Calculated properties

[RPBE] IrNiSi2 [P4mm]: average DOS within approximately ±0.2 eV of the Fermi level = 0.410 states/eV per atom, mean Fermi velocity ⟨vF⟩ = 4.356 10⁵ m/s
[PET-OMat-S (machine-learned potential)] KCuMoN2 [P-4m2]: lowest optical phonon frequency at Γ (imaginary shown as negative) = 45.02 1/cm
[PET-OMat-S (machine-learned potential)] Li [Im-3m], initial symmetry I-43d: VRH Poisson's ratio = 0.369; vs experimental value: Poisson's ratio = 0.362 (bcc, 298 K, annealed)
[PBEsol] HfTi3O8 [P2], +2% uniaxial strain along [001]: largest O–ligand distance in the first coordination shell = 2.145 Å, average strain perpendicular to the loading direction = -0.619 %
[LDA] L10 MnAl: volume = 12.3 A^3/atom
[PBE] tetragonal SrNbO3 (remark: doubtful: it includes the strain energy of another functional's geometry): energy relative to the Pm-3m phase = -7.72 meV per atom
[GFN1-xTB (tight binding)] GaAl2P3 [P3m1], ε_biax = -1.5% in the (11-20) plane: E_strain = 4.187 meV per atom, average in-plane stress (tensile positive) = -2.152 GPa
[rev-vdW-DF2] MoReSe4 [P-6m2]: unit-cell parameter a = 3.305 Å, cell parameter along the c axis = 12.85 Å, ρ = 8.167 g/cm^3, nearest-neighbor distance averaged over all atoms = 2.537 Å, shortest Se–X distance (X in the first shell) = 2.532 Å, largest Se–ligand distance in the first coordination shell = 2.542 Å
[PBE] Li2TaSbO6 [R3], pressure: 9 GPa: static εr = 20.9
[r²SCAN] MoSe2, 2D sheet: E_vac − E_CBM = 4.04 eV
[PBEsol] GeSi4C5 [Imm2], at 4 GPa: calculated min. direct gap = 1.232 eV
[MACE-MPA-0 (machine-learned potential)] monoclinic BaBiO3 [C2/m], +2.4% biaxial strain in the (010) plane: E_strain = 11.68 meV per atom, average in-plane stress (tensile positive) = 4.409 GPa
[PW91] TiNiZn2 [Fm-3m]: volume = 13.5 A^3/atom
[LDA] MnSnS3 [R3m]: magnetic moment per atom = 0.54 μ_B/atom
[PBEsol+D3] 2H-SiC [P6_3mc], +1.2% strain applied along the [1-100] axis: volume = 10.5 A^3/atom; vs experimental value: unstrained SiC (P63mc): volume = 10.34 Å³/atom (diffraction)
[PET-OMat-S (machine-learned potential)] Ge3N4 [P31c], ε_biax = -1% in the (0001) plane: E_strain = 2.728 meV per atom, average in-plane stress (tensile positive) = -3.436 GPa
[TPSS] FePtNi6 [Pmm2], biaxially strained by -1.5% in the (001) plane, cell otherwise fixed: average DOS within approximately ±0.2 eV of the Fermi level = 1.213 states/eV per atom, spin polarization P close to the Fermi level = -71.25 %, max. atomic spin moment ms = 2.936 Bohr magnetons
[PBEsol] Ge7Si3 [R3m], +4.5% strain applied along the [0001] axis: volume = 22.8 A^3/atom
[SevenNet-0 (machine-learned potential)] BaPbSn2O6 [P4/mmm], +1.6% biaxial strain in the (001) plane, other dimensions held: E_strain = 7.617 meV per atom, average in-plane stress (tensile positive) = 5.080 GPa
[r2SCAN+rVV10] 1T-HfSe2, shear strain of +3.6% between the [11-20] and [0001] directions: harmonic mean of the directional hole effective masses = 0.348 m_0
[ADP (force field)] hexagonal close-packed Zr: volume = 23.1 A^3/atom; vs experimental value: volume = 23.28 Å³/atom (diffraction)
[PBE+U] pyrophanite (MnTiO3): magnetic moment per atom = 0.00 μ_B/atom
[PBE] CoIr2Si6 [P-3m1], -1% strain applied along the [1-100] axis: average strain perpendicular to the loading direction = 0.382 %
[PBEsol+D3(BJ)] hcp Au [P6_3/mmc] (remark: without LO-TO splitting): ω_max(Γ) = 161 1/cm